DFT results

With r2SCAN, we obtain for La3Au4Sn4 in Immm an E_f of -0.8 eV atom⁻¹.

With PBE, we obtain for AlTa4Ge in I422 an E_f of -0.3 eV atom⁻¹.

Calculations on CdNaSb in P4/nmm with r2SCAN yield an E_f of -0.4 eV atom⁻¹.

With r²SCAN+rVV10, we obtain for SbTeI in Pnma an E_f of -0.3 eV atom⁻¹. Experiment gives SbTeI (C2/m) a formation enthalpy of -55.9 kJ/mol (at 298 K, by electromotive force measurements).

Calculations on Lu2Sr3O2F8 in C2/m with r2SCAN yield an E_f of -4.1 eV atom⁻¹.

With r²SCAN+rVV10, we obtain for RhAl3O6 in P-1 (spin polarisation off) an E_f of -2.7 eV atom⁻¹.

With PBE, we obtain for Tb3BO6 in Cmc2_1 an E_f of -3.2 eV atom⁻¹.

With PBE, we obtain for SnRh3 in P6_3/mmc an E_f of -0.2 eV atom⁻¹.

Calculations on CrLi3N2 in Ibam with r2SCAN yield an E_f of -0.6 eV atom⁻¹.

Calculations on Cr3O7 in Immm with r²SCAN+U yield an E_f of -1.7 eV atom⁻¹.

Calculations on RhNiLa2O6 in P2_1/c with r2SCAN yield an E_f of -2.4 eV atom⁻¹.

With PBE, we obtain for Sn in P4_32_12 an E_f of 0.1 eV atom⁻¹. When Sn (gray, Fd-3m) is measured, the formation enthalpy is -0.5 kcal/mol, or -0.0217 eV/atom (298 K).

With PBE, we obtain for Sn3PO4F3 in R3 an E_f of -2.0 eV atom⁻¹.

With r²SCAN+rVV10, we obtain for PtNa2Se2 in Immm an E_f of -0.9 eV atom⁻¹.

With r2SCAN, we obtain for BeThN in Cmcm an E_f of -1.2 eV atom⁻¹.

With PBE, we obtain for VCrF5 in C2/c an E_f of -2.6 eV atom⁻¹.